Computed values

NF (P-1, No. 2); DFT-HSE06; calculated band gap: 6.12 eV
HgI (mercury(I) iodide) (I4/mmm, No. 139); HLE17; calculated band gap: 1.99 eV [measured: band gap = 2.37 eV (at 300 K, by optical absorption, on a single crystal)]
Ir2AuCu21 (P2/m, No. 10); DFT (LDA); calculated band gap: 0.00 eV
Hf2FePtSb2 (I-42d, No. 122), (001) biaxial strain, ε_∥ = +2.4%, ε_⊥ = 0; DFT-HSE06; calculated band gap: 1.51 eV
Hf4VRuN4 (Cm, No. 8); DFT-HSE06; calculated band gap: 0.00 eV
Pd5GaP (P4/mmm, No. 123); DFT-HSE06; calculated band gap: 0.00 eV
TiSiO4 (titanium orthosilicate) (Cmmm, No. 65); QSGW; calculated band gap: 3.86 eV
W2ZrS5Te (Cm); rev-vdW-DF2; calculated band gap: 0.19 eV